Simulation summary

open-framework Si (Si24), substitutional P impurity (site 1 of 3), site fraction 1/36 by RPBE (remark: doubtful) → calculated largest eigenvalue gap in the neighborhood of the Fermi level 0.328 eV [lab value: undoped Si (Cmcm): band gap = 1.29 eV (powder, optical absorption edge)]
SnS2 (I-42d) by PBE0@PBE → calculated minimum direct energy gap 3.541 eV [lab value: SnS2 (P-3m1): smallest direct gap = 2.88 eV (optical measurement)]
Pb3C2Sn (C2221) by PBEsol → mean atomic volume 24.6 A^3/atom
PtPBr (P3m1), neutral P vacancy, 27-atom cell by rev-vdW-DF2 → mean outward NN displacement Δr around the defect 0.042 Å, largest host-atom relaxation distance 0.233 Å